Formula, Symmetry, System, Functional, Calculated minimum vertical band gap [eV], measured
lithium gallium telluride (LiGaTe2), -, "film with its surfaces parallel to the (11-20) planes, ~11 Å thick, indexed on the ordered crystal's axes, outermost Te replaced by Se", HSEsol, 1.428, -
3R-MoSe2, R3m, "sheet, 2 layers", HSE06@PBE, 2.100, bulk MoSe2 (P63/mmc): smallest direct gap = 1.42 eV (bulk)
rhombohedral InAlPSb, "R3m, No. 160", "(11-20) surface, 8.4 Å thick", RPBE, 1.141, -
scheelite-type PbWO4, I41/a, "(001) surface, 12.3 Å film", DFT-PBE, 3.382, "bulk PbWO4 (scheelite, I41/a): band gap = 3.9 eV"
Sb2S3, Pnma, "sheet, 2 layers", PBE+D3(BJ), 1.333, "bulk Sb2S3 (Pnma): smallest direct gap = 1.72 eV (single crystal, optical absorption)"
tetragonal calcium cadmium fluoride (CaCdF4), "P4/mmm, No. 123", -, PBE0@PBE, 7.124, -
monoclinic gallium aluminum arsenide (Ga2AlAs3), "Cm, No. 8", "(010) surface, 12.1 Å thick", DFT-PBEsol, 1.154, -
HfSSe, R3m, -, PBE0@PBE, 2.571, -
monoclinic Co2SbAsSe2, "P2_1, No. 4", -, DFT-PBEsol, 0.571, -
monoclinic BiSb3Se2Te4, "Cm, No. 8", "(010) surface, 8.4 Å thick", DFT-PBE, 1.210, -
trigonal MgCdSTe, "P3m1, No. 156", "(11-20) surface, 8.6 Å thick", HSE06@PBE, 2.692, -
zinc-blende ZnS, "F-43m, No. 216", "(110) surface, 7.6 Å thick", rev-vdW-DF2, 2.348, "bulk ZnS (cubic, F-43m): band gap = 3.68 eV (298 K)"
rhombohedral SnBiSbTe4, "R3m, No. 160", "freestanding sheet, layer count 2", DFT-r2SCAN, 0.602, -
indium phosphide (InP), -, "(110) surface, 14.5 Å thick", PBE0@PBE, 2.315, "bulk InP (sphalerite, F-43m): band gap = 1.35 eV (at Γ)"
rhombohedral Al2TeSe, "R3m, No. 160", -, HSE03, 1.849, -
wurtzite ZnTe, -, "(10-10) surface, 14.8 Å thick", HSE06@PBE, 2.478, "ZnTe (P63mc): band gap = 2.3 eV (nanostructure, micro-photoluminescence of single nanowires at room temperature)"